Simulation summary

| formula | space group | system | measured | functional | result |
|---|---|---|---|---|---|
| rock-salt BaO | Fm-3m | - | density = 6.001 g/cm³ (rock salt, 296 K, X-ray density), cohesive energy = 5.04 eV per atom (with the zero-point motion left in, extrapolated to 0 K, from enthalpies of formation and atomisation) | DFT (r2SCAN) | mass per unit volume 5.97 g/cc; energy relative to the most stable decomposition products -514 meV atom⁻¹; energy of cohesion 5.19 eV atom⁻¹ |
| Sr2AlGe3 | Pnma | - | - | DFT (r2SCAN) | mass per unit volume 4.53 g/cc; energy relative to the most stable decomposition products 6 meV atom⁻¹; energy of cohesion 3.72 eV atom⁻¹; DOS at the Fermi level 0.21 per eV per atom |
| CrP4 | C2/c | - | - | DFT (r2SCAN) | mass per unit volume 3.75 g/cc; energy of cohesion 3.72 eV atom⁻¹; DOS at the Fermi level 0.18 per eV per atom |
| Fe8Co2Ge (iron cobalt germanide) | C2/m | - | - | DFT (r2SCAN) | mass per unit volume 8.26 g/cc; energy relative to the most stable decomposition products 21 meV atom⁻¹; energy of cohesion 4.70 eV atom⁻¹; DOS at the Fermi level 0.54 per eV per atom |
| Sc32OsSb31 (scandium osmium antimonide) | Im-3m | - | - | DFT (PBEsol) | mass per unit volume 6.19 g/cc; energy relative to the most stable decomposition products 328 meV atom⁻¹; DOS at the Fermi level 1.10 per eV per atom |
| Zr10Ga3Bi3 | P-62m | - | - | DFT (r2SCAN) | mass per unit volume 8.24 g/cc; energy relative to the most stable decomposition products 46 meV atom⁻¹; energy of cohesion 5.04 eV atom⁻¹; DOS at the Fermi level 0.52 per eV per atom |
| rock-salt calcium polonide | - | - | density = 6.04 g/cm³ (halite type) | DFT (r2SCAN) | mass per unit volume 5.92 g/cc; energy relative to the most stable decomposition products -428 meV atom⁻¹; energy of cohesion 3.77 eV atom⁻¹ |
| GeTeS | P21/c | - | GeTeS (α): density = 5.1 g/cm³ | r2SCAN+rVV10 | mass per unit volume 4.46 g/cc; energy relative to the most stable decomposition products 11 meV atom⁻¹; energy of cohesion 3.43 eV atom⁻¹ |
| coloradoite (mercury telluride) | - | - | density = 8.17 g/cm³ | DFT (PBEsol) | mass per unit volume 7.90 g/cc; energy relative to the most stable decomposition products -145 meV atom⁻¹; DOS at the Fermi level 0.01 per eV per atom |
| hcp hafnium | - | without spin polarization | Hf (P63/mmc): cohesive energy = 6.35 eV per atom (sublimation energy); Hf (hcp, P63/mmc): density = 13.3 g/cm³ (298 K) | r2SCAN+rVV10 | mass per unit volume 13.42 g/cc; energy of cohesion 6.69 eV atom⁻¹; DOS at the Fermi level 0.615 per eV per atom |
| perovskite VCdO3 | Pnma | - | - | DFT (r2SCAN) | mass per unit volume 6.65 g/cc; energy relative to the most stable decomposition products 44 meV atom⁻¹; energy of cohesion 4.94 eV atom⁻¹; DOS at the Fermi level 0.26 per eV per atom |
| Ti-Nb-In compound TiNb4In | Cmmm | - | - | DFT (PBEsol) | mass per unit volume 8.36 g/cc; energy relative to the most stable decomposition products 3 meV atom⁻¹; DOS at the Fermi level 0.80 per eV per atom |